hybrid DFT (HSE06) predicts that brannerite-type zinc metavanadate (space group C2/m) has a computed electronic band gap of 3.63 eV. Experimentally, it has a band gap of 2.09 eV (powder, diffuse reflectance).